Calculated properties

When BaCO3 (barium carbonate) [Pmmn, #59] is calculated with r2SCAN+rVV10, the incompressibility is 74 GPa. In experiments on BaCO3 (Pnma), the bulk modulus is 50.4 GPa (high-pressure X-ray diffraction).